Q: What does DFT (PBE) give for TiHfS$_4$ (P2$_1$/m, monoclinic) (remark: doubtful)?
A: The hole mass (harmonic mean over directions) is 0.458 m_e.

Q: What does WC give for GeHfO3 (Pm-3m) (at 3 GPa) (remark: doubtful)?
A: The hole mass (harmonic mean over directions) is 1.631 m_e.

Q: What does rev-vdW-DF2 give for clinopyroxene MgGeO$_3$?
A: The hole mass (harmonic mean over directions) is 2.117 m_e.

Q: What does r2SCAN+D3(BJ) give for Bi$_2$Sb$_2$SeTe$_5$ (Cm, monoclinic) (remark: doubtful: the gap is so narrow that the bands may be inverted)?
A: The hole mass (harmonic mean over directions) is 0.055 m_e.

Task: estimate the WC result for HfZrPb$_2$O$_6$ (R3m, rhombohedral) (under uniaxial strain of +0.8% in the [0001] direction).
Answer: hole mass (harmonic mean over directions) 0.894 m_e

Q: What does DFT-LDA give for Bi$_2$LiNaO$_6$ (R3, rhombohedral) (remark: doubtful)?
A: The hole mass (harmonic mean over directions) is 5.438 m_e.

Task: estimate the RPBE result for Zn$_2$HgCd$_3$S$_6$ (Cm, monoclinic) (under uniaxial strain of +1.2% in the [100] direction).
Answer: hole mass (harmonic mean over directions) 0.394 m_e

Task: estimate the DFT-LDA result for 1T-HfS2 (P-3m1).
Answer: hole mass (harmonic mean over directions) 0.589 m_e

Q: What does optB88-vdW give for InLiH2F2 (R3m)?
A: The hole mass (harmonic mean over directions) is 0.861 m_e.

Q: What does DFT (PBE) give for Zr$_2$PbSrO$_6$ (Pmm2, orthorhombic)?
A: The hole mass (harmonic mean over directions) is 0.850 m_e.

Experiment gives Bi2O2Se (I4/mmm) a hole mass of 0.3 m_e (single crystal, transverse, ARPES).
Q: What does r2SCAN+rVV10 give for Bi$_2$O$_2$Se (R3m, rhombohedral)?
A: The hole mass (harmonic mean over directions) is 0.700 m_e.

Q: What does DFT (r2SCAN) give for a sheet of ScTeCl (+2% uniaxial strain along a shortest lattice vector, other dimensions held)?
A: The hole mass (harmonic mean over directions) is 1.694 m_e, the energy relative to the unstrained cell is 0.605 meV/atom and the uniaxial stress, positive in tension is 0.311 N/m.